Sr2Hf2O5Te (I422), at 6 GPa
functional: HSE06@PBE
theoretical Eg: 2.88 eV

L12 PtCu₃
functional: PBEsol
volume per atom: 12.4 Å³/atom

InCuS₂ (P3m1)
functional: HSEsol
theoretical min. direct gap: 1.553 eV
experimental value: InCuS2 (chalcopyrite, I-42d): band gap 1.53 eV (single crystal, 300 K, spectroscopic ellipsometry)

IrCo₃ (Pm3̄m)
functional: PBEsol
remark: doubtful
softest optical mode frequency at q = 0 (negative if unstable): 144.1 cm^-1

MgAl₂SnO₆ (R32), at a pressure of 8 GPa
functional: SCAN
volume per atom: 9.1 Å³/atom

Tl₂Au₂SnS₄ (Ibam)
functional: LDA
remark: doubtful: it includes the strain energy of another functional's geometry
E_form: -0.26 eV atom⁻¹

Ga₄SiO₈ (C2/m), at a pressure of 1.5 GPa
functional: r2SCAN
lattice parameter a: 12.26 angstrom
b: 2.946 angstrom
unit-cell parameter c: 9.312 angstrom
mass density: 5.323 g/cc
avg. NN distance rNN: 1.820 angstrom

HfZrGe₂O₈ (C222)
functional: MACE-MPA-0 (machine-learned potential)
volume per atom: 12.8 Å³/atom

GaAl₄P₄As (R3m), at a pressure of 4 GPa
functional: r2SCAN
softest optical mode frequency at q = 0 (negative if unstable): 59.24 cm^-1
⟨ε∞⟩: 7.821
direction-averaged n(0): 2.797
refractive index difference ne − no: -0.005

BaSrTi2O6 (Amm2)
functional: r2SCAN
volume per atom: 12.6 Å³/atom

LaPdRuSn₂ (I4̄m2), +0.8% uniaxial deformation along [001]
functional: PBE
strain averaged over the two transverse directions: -0.343 %

selenium (Pmma), -3% (001) biaxial strain
functional: PBE+D3(BJ)
remark: doubtful
strain energy: 12.61 meV atom⁻¹

CuBiO₂ (Immm), -2.25% (010) biaxial strain
functional: LAK
electron effective mass m*: 0.41 m_e

YLuAl₂O₆ (P3̄m1)
functional: revPBE
reciprocal of the direction-averaged inverse hole effective mass: 1.335 m_e

Cs₂LiBiCl₆ (P4/mmm)
functional: PET-OMat-S (machine-learned potential)
remark: without LO-TO splitting
maximum zone-center phonon frequency (no LO-TO splitting): 244 cm^-1

NbMoB₄ (Pmmm)
functional: MACE-MPA-0 (machine-learned potential)
E_form: -0.50 eV atom⁻¹

TiSnSi₂O₈ (P3)
functional: PBE
theoretical Eg: 3.44 eV

Ru₂CoNiAl₄ (R3̄m)
functional: PET-OMat-S (machine-learned potential)
E_form: -0.67 eV atom⁻¹

Ag₅CuSn₂ (Pmm2), -1.5% (001) biaxial strain
functional: MACE-MPA-0 (machine-learned potential)
volume per atom: 18.4 Å³/atom

ZrCo6Ge3Si3 (P-6m2), at 1.5 GPa
functional: PET-OMAD-S (machine-learned potential)
volume per atom: 12.2 Å³/atom

Zn₄SnSiO₈ (P2/m)
functional: MACE-MPA-0 (machine-learned potential)
E_form: -1.77 eV atom⁻¹

vanadium monocarbide (Fm3̄m), constrained to the NbC lattice
functional: LDA
remark: without LO-TO splitting
maximum zone-center phonon frequency (no LO-TO splitting): 316 cm^-1

KNaFe₄As₄ (Cmmm), FM
functional: LDA
magnetic moment: 0.27 μB/atom

FeNiB (Fmmm)
functional: WC
density of states within about 0.2 eV of the Fermi energy: 0.812 states/eV per atom
spin polarization around the Fermi energy: -12.63 %
largest single-site spin moment (m_max): 1.779 μ_B